Calculated properties

Crystal, Symmetry, System, Functional, Calculated band gap [eV], measured
FrLiHgS2, I-4m2, +2.25% shear deformation between [110] and [001], DFT-PBEsol, 1.12, -
GeS2 (germanium disulfide), Fdd2, -, PBE0, 4.32, GeS2 (phase not stated): band gap = 3.4 eV
ZrIrCoAl, F-43m, -, MN12-SX, 0.00, -
orthorhombic-I hafnia, -, -, hybrid DFT (HSE06), 5.97, HfO2 (phase not stated): band gap = 5.8 eV (approximate)
Mg2Cd3S3Se2, R3m, "+3% biaxial strain in the (0001) plane, other dimensions held", hybrid DFT (HSE06), 1.88, -
GaAl3As2PSb, Pm, -, r²SCAN+D3(BJ), 0.57, -
V4FeW3, Im-3m, +1.8% shear deformation between [110] and [001], DFT-PBEsol, 0.00, -
SnP2, Pa-3, -, hybrid DFT (HSE06), 0.00, -
YTlSSe, P-6m2, -, optB88-vdW, 1.28, -
orthorhombic NiGe, Pnma, -3% uniaxial strain along [010], DFT-PBEsol, 0.00, -
Li2InGaS4, I-4, -, DFT (LDA), 2.40, -
In2Al2PSb3, P-4m2, -, GW (G0W0 from r²SCAN), 1.13, -
Cu2ZnIn2Se5, Cm, cell parameters taken from Cu2CdIn2Se5, SCAN0, 1.39, -
GeBi4Te7, P-3m1, -2.4% [11-20] uniaxial strain, DD-r²SCANH, 0.86, "unstrained GeBi4Te7 (P-3m1): band gap = 0.22 eV (0 K, intrinsic conductivity against temperature)"
HfTi2GeO8, Immm, -, DSH, 4.41, -
MoNi2Ga, P4/mmm, -, DFT (r2SCAN), 0.00, -